Calculated properties

## Ba₂MnMoO₆ in I4/mmm
RPBE results
remark: not the ground state
cell volume per atom: 14.4 Å³/atom
experiment: Ba2MnMoO6 (Fm-3m): volume = 13.62 Å³/atom (diffraction)

## SnO in Cmc2₁
r2SCAN+rVV10 results
remark: doubtful: it includes the strain energy of another functional's geometry
formation energy per atom: -1.30 eV atom⁻¹
experiment: SnO (tetragonal, P4/nmm): formation enthalpy = -286 kJ/mol

## YTlBr₄ in Cmmm
DFT (PBEsol) results
cell volume per atom: 37.6 Å³/atom

## TaHfSe₄ in P6̄m2
LDA (VWN) results
DOS within ~0.2 eV of EF: 0.534 states/eV per atom

## RuCo₃NiSi₁₀ in Cm, under uniaxial strain of -1% in the [010] direction
r2SCAN meta-GGA results
longest Ru–neighbour distance in the first coordination sphere: 2.442 Å
mean lateral strain ε_lat: 0.356 %

## ZnFe₂HfO₆ in R3, +2.25% [0001]/[112̄0] shear strain
PBE0 results
magnetic moment: 0.00 Bohr magnetons per atom

## Zr₃Te₂S in R32, (0001) biaxial strain, ε = +0.8%
BLYP results
wavenumber of the lowest-lying optical phonon at the Brillouin zone centre (negative if imaginary): 101.7 cm⁻¹

## Nb₄MnC₂S₄ in P2/m, under uniaxial strain of +2% in the [100] direction
MACE-MPA-0 (machine-learned potential) results
cell volume per atom: 15.3 Å³/atom

## rock-salt LaS
DFT (PBE) results
cell volume per atom: 25.4 Å³/atom
experiment: volume = 24.24 Å³/atom (diffraction)

## Zr₄GeSb₇ in Pm, (001) biaxial strain, ε = +1.6%
r2SCAN meta-GGA results
cell volume per atom: 24.1 Å³/atom

## B₃AlN₄ in P3m1
PET-MAD-S 1.6 (machine-learned potential) results
cell volume per atom: 7.0 Å³/atom

## ordered Mg₀.₅Zn₀.₅O in P3m1, -3% [0001] uniaxial strain, lateral dimensions fixed
HSE06@PBE results
theoretical band gap: 3.60 eV
experiment: Mg0.5Zn0.5O (alloy, P63mc): band gap = 4.5 eV (film)

## sillimanite (Al₂SiO₅) in Pnma
HSE06@PBE results
theoretical band gap: 6.80 eV
experiment: band gap = 9.1 eV (single crystal, XPS valence edge plus core-level electron energy loss onset)

## Ba₂ZrSi₂O₈ in P4bm, (001) biaxial strain, ε = +3%
DFT (PBE) results
cell volume per atom: 16.3 Å³/atom

## olivine LiMnAsO₄, under uniaxial strain of +1% in the [001] direction
DFT (PBE) results
remark: not the ground state
cell volume per atom: 12.0 Å³/atom

## Sc₂AlN₃ in P3̄m1
DFT (PBE) results
me*: 0.30 m_e